{"formula": "tetragonal Si4C2SnGe", "sg": "I-4, #82", "xc": "MACE-MPA-0 (machine-learned potential)", "mean atomic volume [A^3/atom]": 16}
{"formula": "monoclinic InGaSe2", "sg": "Cm, #8", "xc": "MACE-MPA-0+D3(BJ) (machine-learned potential)", "mean atomic volume [A^3/atom]": 27}
{"formula": "tetragonal AgCu2AuSn2", "sg": "I4mm, #107", "xc": "DFT (PBEsol)", "mean atomic volume [A^3/atom]": 18}
{"formula": "monoclinic ZrHf3N4", "sg": "C2/m, #12", "xc": "MACE-MPA-0 (machine-learned potential)", "mean atomic volume [A^3/atom]": 12}
{"formula": "t-ZrO2", "xc": "CHGNet 0.3.0 (machine-learned potential)", "mean atomic volume [A^3/atom]": 12, "lab value": "volume = 11.16 Å³/atom (diffraction)"}
{"formula": "TaNi3", "sg": "Pmmn", "xc": "PET-OMat-S (machine-learned potential)", "mean atomic volume [A^3/atom]": 12, "lab value": "volume = 12.22 Å³/atom (diffraction)"}
{"formula": "monoclinic Li3Cu2Cl5", "sg": "C2/m, #12", "xc": "DFT (PBE)", "mean atomic volume [A^3/atom]": 20}
{"formula": "orthorhombic Ti2N2S", "sg": "Cmc2_1, #36", "xc": "DFT (PBE)", "mean atomic volume [A^3/atom]": 19}
{"formula": "triclinic TaMoAs4", "sg": "P1, #1", "xc": "DFT (PBE)", "mean atomic volume [A^3/atom]": 18}
{"formula": "monoclinic Sr2AlGaSi2H2", "sg": "Pm, #6", "xc": "PET-OMat-S (machine-learned potential)", "mean atomic volume [A^3/atom]": 19}
{"formula": "hexagonal NbN", "sg": "P-62m, #189", "xc": "MACE-MPA-0 (machine-learned potential)", "mean atomic volume [A^3/atom]": 12, "lab value": "NbN (Fm-3m): volume = 10.57 Å³/atom (diffraction)"}
{"formula": "orthorhombic Nb3CN2", "sg": "Amm2, #38", "xc": "PET-OMAD-S (machine-learned potential)", "mean atomic volume [A^3/atom]": 12}
{"formula": "bcc Au", "xc": "PET-OMat-S (machine-learned potential)", "mean atomic volume [A^3/atom]": 18, "lab value": "Au (Fm-3m): volume = 16.96 Å³/atom (diffraction)"}
{"formula": "orthorhombic Fe4TeSeO12", "sg": "Cmmm, #65", "xc": "SevenNet-0 (machine-learned potential)", "mean atomic volume [A^3/atom]": 11}
{"formula": "monoclinic NaLaZn3CdP4", "sg": "Pm, #6", "xc": "PET-MAD-S 1.6 (machine-learned potential)", "mean atomic volume [A^3/atom]": 20}
{"formula": "cubic B4SbP3", "sg": "P-43m, #215", "xc": "DFT (PBE)", "mean atomic volume [A^3/atom]": 13}
{"formula": "Sn3Si", "sg": "P-4m2", "xc": "GFN1-xTB (tight binding)", "mean atomic volume [A^3/atom]": 31}
{"formula": "rhombohedral GaInO3", "sg": "R-3, #148", "xc": "DFT (PBEsol)", "mean atomic volume [A^3/atom]": 11, "lab value": "GaInO3 (P63/mmc): volume = 11.42 Å³/atom (diffraction)"}
{"formula": "orthorhombic SrZnO2", "sg": "Pnma, #62", "xc": "PET-OMat-S+D3(BJ) (machine-learned potential)", "mean atomic volume [A^3/atom]": 14, "lab value": "volume = 13.90 Å³/atom (diffraction)"}
{"formula": "trigonal RhCo2", "sg": "P-3m1, #164", "xc": "PET-OMat-S (machine-learned potential)", "mean atomic volume [A^3/atom]": 12}
{"formula": "tetragonal SnPbS2", "sg": "P4/mmm, #123", "xc": "r2SCAN meta-GGA", "mean atomic volume [A^3/atom]": 26}
{"formula": "D022 NbPd3", "sg": "I4/mmm", "xc": "DFT (PBEsol)", "mean atomic volume [A^3/atom]": 15, "lab value": "volume = 14.90 Å³/atom (diffraction)"}
{"formula": "B3P2N", "sg": "Cmc21", "xc": "GFN1-xTB (tight binding)", "mean atomic volume [A^3/atom]": 10}
{"formula": "orthorhombic Sn2SiGeO8", "sg": "Cmmm, #65", "xc": "DFT (PBEsol)", "mean atomic volume [A^3/atom]": 10}